Computed values

When SrAl2Ag in P4/mmm is calculated with PBE+D3(BJ), the density of states within about 0.2 eV of the Fermi level is 0.311 states/eV per atom.
We ran non-SCC DFTB (tight binding) on fluorite-type silica and found that its energy relative to the Ima2 structure is 1594 meV/atom.
When MAX-phase Ti2CGe (-0.75% uniaxial strain along [0001]) is calculated with PBE (remark: doubtful), the density of states at the Fermi level is 0.393 states/eV per atom.
We ran LDA on ordered WSe1.25Te0.75 in P3m1 and found that its calculated smallest direct gap is 0.978 eV.
When GdIn3 in Pm-3m is calculated with LDA+U (remark: doubtful), the mean Fermi velocity is 6.412 10⁵ m/s and the spin polarisation near the Fermi level is -6.33 %.
We ran HSE06@PBE on β-PbO in Pbcm (started as Pbcm) and found that its calculated smallest direct gap is 3.224 eV. When PbO (P4/nmm) is measured, the smallest direct gap is 2.84 eV (300 K, optical absorption).
When GdScO3 in Pnma (-1.5% uniaxial strain along [100]) is calculated with PBE, the longest distance from Sc to its first shell of neighbours is 2.150 Å and the mean transverse strain is 0.494 %.
We ran vdW-DF-C09 on ordered W0.375Mo0.625N in P-3m1 (at 3 GPa) and found that its volume is 9.9 Å³/atom.
We ran LDA on InAl2As3 in I-4m2 (remark: doubtful) and found that its mean electronic relative permittivity is 11.05.
We ran PBE on ordered Zr0.25Ti0.75O2 in P1 (+1% biaxial strain in the (001) plane, other dimensions held) (remark: doubtful) and found that its hole mass (harmonic mean over directions) is 3.163 m_e.
We ran PBE on zinc-blende indium phosphide in F-43m (-1% uniaxial strain along [110]) and found that its lowest optical phonon at the zone centre (negative if imaginary) is 283.4 cm⁻¹.
We ran AM05 on TiOsP in P-62m and found that its calculated band gap is 0.00 eV. When it is measured, the band gap is 0 eV (C22 (Fe2P type), a metal, no gap).
We ran PBE+U on Sr5Mn2InO10 in I4/mmm and found that its volume is 14.3 Å³/atom.
When alpha-Ti in P63/mmc is calculated with PET-OMAD-S (machine-learned potential) (remark: without LO-TO splitting), the highest zone-center phonon is 228 cm-1.
When RuCuNi in I4mm is calculated with PET-OMat-S (machine-learned potential), the lowest optical phonon at the zone centre (negative if imaginary) is 148.8 cm⁻¹.
When Ga2PN in P-4m2 (at 2 GPa) is calculated with PBE, the change in volume is -1.794 %.
We ran PBEsol on an ultrathin sheet of VSnS4 (-1% uniaxial strain in its plane, at right angles to a shortest lattice vector) and found that its magnetic moment is 0.11 μB/atom.
We ran PBE on AuSbS2 in C2/m (at 1.5 GPa) and found that its volume is 21.3 Å³/atom.
When MnCoIr in Imma is calculated with r2SCAN (remark: not the ground state), the magnetic moment is 2.08 μB/atom.
When fluorite-type PtSn2 in Fm-3m is calculated with rSCAN, the volume is 22.7 Å³/atom. Experiment gives it a volume of 22.19 Å³/atom (diffraction).
When Ba2TiSnO6 in P4/mmm (-1.5% biaxial strain in the (001) plane) is calculated with PBEsol, the strain normal to the (001) plane is 1.038 %.
When Hf5SiN8 in I-4 is calculated with PBE, the volume is 13.1 Å³/atom.
We ran PBEsol on ZrSnTe4 in P-4m2 and found that its formation energy is -0.33 eV/atom.
We ran SevenNet-0 (machine-learned potential) on alpha-quartz GeO2 in P3221 (+1.5% uniaxial strain along [1-100]) and found that its volume is 14.4 Å³/atom. Measurements on unstrained GeO2 (P3121) find a volume of 13.54 Å³/atom (298 K, diffraction).